zinc-blende MgSe (F$\bar{4}$3m); DFT-HSE06; computed band gap: 3.68 eV; vs observed: band gap 4.0 eV (zincblende)
Tl3OBr (Pm-3m); r²SCAN+rVV10; computed band gap: 0.00 eV
triclinic TcHg$_{3}$O$_{6}$ (P$\bar{1}$); r²SCAN+rVV10; computed band gap: 1.55 eV
trigonal AlCaLiF$_{6}$ (P31c); DFT-HSE06; computed band gap: 9.73 eV; vs observed: AlCaLiF6 (P-31c): optical gap 11.07 eV (VUV absorption edge at 112 nm)
tetragonal AgBaTeF (P4/nmm); r²SCANh; computed band gap: 2.61 eV
triclinic In$_{2}$HgK$_{2}$O$_{5}$ (P$\bar{1}$); DFT-HSE06; computed band gap: 3.10 eV
orthorhombic AgTmF$_{4}$ (Pmn2$_{1}$); DFT-HSE06 (remark: 4f levels left out); computed band gap: 4.34 eV
tetragonal Cr$_{2}$Ca$_{2}$Ge$_{2}$C (I4/mmm); r²SCAN+rVV10; computed band gap: 0.00 eV
orthorhombic Lu$_{3}$RbCs$_{2}$O$_{6}$ (Cmcm); DFT-HSE06; computed band gap: 4.41 eV
monoclinic AlInTe$_{3}$ (Cc); DFT-HSE06; computed band gap: 1.78 eV
PbS (P4/nmm); r²SCAN+rVV10; computed band gap: 0.84 eV; vs observed: PbS (phase not stated): band gap 0.41 eV (direct, bulk)
hexagonal AcRbS$_{2}$ (P6$_{3}$/mmc); HSE06 with spin-orbit coupling; computed band gap: 3.76 eV